First-principles data

| compound | space group | case | functional | remark | result | observed |
|---|---|---|---|---|---|---|
| Ni3Sn4 | C2/m, monoclinic | - | GGA-PBE | - | cell parameter a 12.31 Å; b 4.099 Å; lattice parameter c 5.272 Å; mass per unit volume 8.415 g cm⁻³; mean distance to the closest neighbouring atom 2.612 Å; conventional-cell β 105.1 deg | a = 12.214, b = 4.06, c = 5.219 Å (diffraction, on the paper's own axes), density 8.65 g/cm³ (298 K) |
| Ge3Si2Sn | Imm2, orthorhombic | (010)-oriented surface, 6.1 Å slab, dangling bonds saturated with H | DFT-LDA | doubtful: it includes the strain energy of another functional's geometry | excess energy per unit surface area vs. the bulk and free H2 molecules 0.090 J m⁻² | - |
| potassium chloride | - | (001)-cut slab, film thickness ~12 Å | HSE | - | calculated minimum vertical band gap 6.237 eV | - |
| ordered VCl1.5Br1.5 | - | S on the Cl site in a sheet, 8.33% S-doped | r²SCAN | - | geometric thickness (center to center of the outermost atoms) 2.879 Å; mean dopant-site bond length (CN = 2) 2.236 Å | - |
| ordered Ba0.25Sr0.75S | Pm-3m, cubic | - | HSE | - | calculated energy band gap 3.29 eV | - |
| GaLiMo2O8 | P-1, triclinic | neutral O vacancy (site 6 of 8), 24-atom supercell, elemental reference states | GGA-PBEsol | - | E_form 4.73 eV | - |
| SnSiO4 | Pmn21 | - | GGA-PBE | - | V/N 10.2 Å3/atom | - |
| CaTe2 | Pa-3, cubic | - | SevenNet-0 (machine-learned potential) | - | V/N 36.3 Å3/atom | - |